Computed values

Crystal  Symmetry  experimental value  Functional  Remark  Lattice parameter along the a axis [angstrom]  Length of lattice vector b [angstrom]  c-axis lattice parameter [angstrom]  Lattice angle β [°]
tin hypothiodiphosphate  #7  a = 9.378, b = 7.488, c = 6.513 Å (ferroelectric monoclinic Pn, Pn setting, x-ray diffraction, on the paper's own axes)  HSE06  it relaxed far from the starting structure  6.601  7.698  12.090  124.16